Simulation summary

| formula | symmetry | system | theory | remark | result | expt. |
|---|---|---|---|---|---|---|
| Sr2LaV2O7 | I4/mmm, no. 139 | - | r²SCAN | - | volume 12.6 Å³ per atom | - |
| AcBO3 | Pnma, no. 62 | - | r²SCAN | - | bulk modulus 104 GPa | - |
| KPtGa4Ge2 | P4/mmm, no. 123 | - | r2SCAN+rVV10 | - | bulk modulus 73 GPa | - |
| LiMgCuAl(110) slab | F-43m, no. 216 | - | PBEsol | - | work function 3.66 eV | - |
| Zn8I2O15 | P-31m, no. 162 | - | r²SCAN | - | bulk modulus 149 GPa | - |
| ScGaO3 | P63cm, no. 185 | - | r²SCAN | - | density 4.97 g/cm³; cohesive energy 6.05 eV/atom | - |
| Ba3Si4Se | I4/mcm | - | r²SCAN | - | energy of formation -0.95 eV per atom | - |
| Ag2CdSnSe2S2 | C2, no. 5 | - | HSE06 | - | calculated band gap 1.02 eV | - |
| YRh6As4 | P-6m2, no. 187 | - | r²SCAN | - | energy of formation -0.75 eV per atom | - |
| scheelite-type LuVO4 | I41/a, no. 88 | - | r2SCAN, with faces that a learned potential relaxed and DFT didn't | - | formation energy of a 5 nm particle, from slabs that a learned potential relaxed and DFT didn't -3.128 eV per atom | - |
| LaSiAsO6(10-11) slab | P312, no. 149 | - | r²SCAN | - | surface energy 1.03 J/m² | - |
| Cu2MgSiTe4(010) slab | Pmn21, no. 31 | - | r2SCAN+rVV10 | - | ionization potential 4.92 eV | - |
| bismuthinite (Bi2S3) | - | neutral missing sulfur atom, S-rich growth conditions | r2SCAN+rVV10 | - | defect formation energy 1.89 eV | - |
| Sr3CuMgP2F3 | P-3m1, no. 164 | - | HSE06 | - | calculated band gap 1.12 eV | - |
| PdPt3Sc4O14 | R-3m, no. 166 | - | PBEsol | - | bulk modulus 220 GPa | - |
| La2HfN3 | P4/nmm | - | r²SCAN | - | density 7.99 g/cm³; energy above competing phases 51 meV/atom; cohesive energy 6.41 eV/atom; states at Fermi level 0.23 per eV per atom | - |
| In(SeO4)(OH) | Pnma | - | r²SCAN | - | volume 13.0 Å³ per atom | - |
| HfNTe | R-3m, no. 166 | - | r²SCAN | - | energy of formation -1.33 eV per atom | - |
| CuSbAs2 | P-4m2, no. 115 | - | HSE06 | - | calculated band gap 0.00 eV | - |
| LuAsO4 | I41/amd, no. 141 | - | r²SCAN | - | volume 12.7 Å³ per atom | volume 12.53 Å³/atom (diffraction) |
| NaCu3Mn4O12 | Im-3, no. 204 | - | r²SCAN | - | net moment 0.50 μB per atom | - |
| Cs2P2S6 | Immm, no. 71 | - | r²SCAN | - | calculated band gap 2.22 eV | - |
| CuV3N2 | P-6m2, no. 187 | - | r²SCAN | - | energy of formation -0.75 eV per atom | - |
| Cs2Au | P63/mmc, no. 194 | - | r2SCAN+rVV10 | the magnetic order is undecided | net moment 0.15 μB per atom | - |